DFT results

1. MgSn3 [Cmmm]: SevenNet-0 (machine-learned potential) (remark: without LO-TO splitting) maximum zone-center phonon frequency (no LO-TO splitting) 86 cm^-1
2. ordered In₀.₅Ga₀.₅N [P3m1, trigonal]: LDA lowest zone-center optical phonon frequency (negative if imaginary) 106.4 cm^-1
3. ordered Cd₀.₈Zn₀.₂Se [I-4m2, tetragonal]: rSCAN CBM effective mass 0.10 m0
4. ordered AlP₀.₂₅As₀.₇₅ [Amm2, orthorhombic]: PBE+D3 calculated energy gap 1.4 eV
5. Mg-In compound MgIn₃ [P4/mmm, tetragonal], started as P4/mmm: LDA V/N 24 Å³/atom
6. silver copper gallium selenide AgCuGa₂Se₄ [I-4, tetragonal]: HSE06 calculated energy gap 1.3 eV
7. Sb2Te3 [R-3m]: PBE+D3 V/N 33 Å³/atom [experimental value: volume = 31.24 Å³/atom (diffraction)]
8. Ga3AlAs4 [Pm], +1.5% shear strain between [001] and [100]: PBE hole effective mass (harmonic mean over directions) 0.095 m0, E(ε) − E(0) 0.534 meV/atom, shear stress component 0.478 GPa
9. nickel niobium zirconium silicide Ni₄NbZrSi₄ [Cmmm, orthorhombic]: r²SCAN N(E) within ~0.2 eV of E_F 0.567 states/eV per atom
10. strontium silver iron oxide SrAgFeO₃ [P2/m, monoclinic]: PBE N(E) within ~0.4 eV of E_F 0.228 states/eV per atom, spin polarization P close to the Fermi level -88.24 %, maximum spin magnetic moment on a single atom 2.819 Bohr magnetons
11. SnO [Pmn21]: HSE03 calculated lowest direct bandgap 2.575 eV [experimental value: SnO (P4/nmm): smallest direct gap = 2.5 eV]
12. Hg4Zn4S5Se3 [Cm]: Stillinger-Weber (force field) V/N 24 Å³/atom
13. ordered Hf₀.₂₅Ti₀.₇₅N [P4/mmm, tetragonal], -1% biaxial strain in the (001) plane: GFN1-xTB (tight binding) V/N 9 Å³/atom
14. cobalt nickel silicide CoNi₂Si₆ [Immm, orthorhombic], +2% uniaxial strain along [100]: LAK N(E) within ~0.2 eV of E_F 0.131 states/eV per atom, E(ε) − E(0) 3.468 meV/atom, uniaxial tensile stress (negative in compression) 4.256 GPa
15. HfZr2TiO8 [P2], P2 order with 25% unlike pairs: PBEsol V/N 13 Å³/atom
16. V-Mn-Sn compound V₃Mn₃Sn₂ [P-6m2, hexagonal], +1.6% biaxial strain in the (0001) plane: revPBE magnetic moment 0.3 Bohr magnetons per atom
17. CuAu-ordered Ga2AsSb [P-4m2]: PBEsol+D3(BJ)+SOC (remark: doubtful) single-crystal elastic constant C44 43.59 GPa, Voigt-Reuss-Hill Poisson ratio ν_VRH 0.270, theoretical Vickers hardness (H_v, empirical model) 5.232 GPa, longitudinal sound velocity v_l (polycrystalline) 4.415 km s⁻¹, transverse sound velocity v_t of the polycrystalline aggregate 2.479 km s⁻¹, Θ_D (elastic) 281.8 K
18. tantalum platinum telluride TaPtTe₄ [C2/m, monoclinic], at 4 GPa: LDA V/N 24 Å³/atom
19. MnI₂ (manganese iodide) [C2/m, monoclinic]: rVV10 average of the 3 shortest interatomic distances from the I site 2.917 Å
20. strontium hafnium tin oxide Sr₃HfSnO₇ [I4mm, tetragonal]: CHGNet 0.3.0 (machine-learned potential) V/N 15 Å³/atom
21. InP (indium(III) phosphide), -0.5% biaxial strain in the (001) plane: GFN1-xTB (tight binding) (remark: without LO-TO splitting) maximum zone-center phonon frequency (no LO-TO splitting) 336 cm^-1 [experimental value: unstrained InP (zincblende, F-43m): highest zone-centre phonon = 308.2 cm⁻¹ (4.2 K, quoted from earlier work)]
22. ZnSO4 [Pnma], +1.6% uniaxial strain along [010]: PBEsol calculated energy gap 4.0 eV
23. NiZnGa4 [C2/m]: WC N(E) within ~0.2 eV of E_F 0.320 states/eV per atom
24. GeSiO4 [I41md]: PBEsol length of lattice vector a 6.096 Å, cell parameter along the c axis 5.576 Å, mass per unit volume 5.280 g/cm^3, mean nearest-neighbour distance 1.791 Å, shortest Ge–neighbor distance in the first coordination shell 1.870 Å, maximum first-shell Ge–neighbour separation r_max 1.881 Å
25. MoSeTe [P-6m2, hexagonal], +1.5% biaxial strain in the (0001) plane, other dimensions held: PBE+D3(BJ) CBM effective mass 0.68 m0
26. Ti-Cu-Al compound TiCu₂Al [P4/mmm, tetragonal]: EAM (force field) Voigt–Reuss–Hill shear modulus 29.50 GPa, Hill-averaged Young's modulus 78.97 GPa, single-crystal elastic constant C11 130.1 GPa, single-crystal elastic constant C12 40.41 GPa, single-crystal elastic constant C13 77.34 GPa, single-crystal elastic constant C33 85.31 GPa
27. ordered HgSe₀.₅Te₀.₅ [P3m1, trigonal], -1.2% uniaxial strain along [11-20]: PET-OMAD-S (machine-learned potential) V/N 32 Å³/atom
28. InS (indium monosulfide) [C2/m, monoclinic]: CHGNet 0.3.0+D3(BJ) (machine-learned potential) (remark: doubtful: it relaxed to a cell whose proportions differ from the given one's by over 8%; without LO-TO splitting) maximum zone-center phonon frequency (no LO-TO splitting) 178 cm^-1 [experimental value: InS (Pnnm): highest zone-centre phonon = 317.6 cm⁻¹ (single crystal, 300 K, Raman scattering)]
29. zinc zirconium nitride ZnZrN₂ [Ima2, orthorhombic], on the lattice of SnZrN2: PBE (remark: doubtful) hole effective mass (harmonic mean over directions) 0.862 m0
30. PbTi2ZrO6 [P4/mmm]: PBE formation energy per atom -2.3 eV/atom
31. ordered AlTe₀.₅Se₀.₅ [R3m, rhombohedral]: PBE+D3(BJ) calculated energy gap 1.0 eV
32. ordered In₁.₅Ga₀.₅O₃ [R-3, rhombohedral], R-3 order with 50% unlike pairs: WC (remark: doubtful: it includes the strain energy of another functional's geometry) total-energy difference E − E(ordered R3) 7.723 meV/atom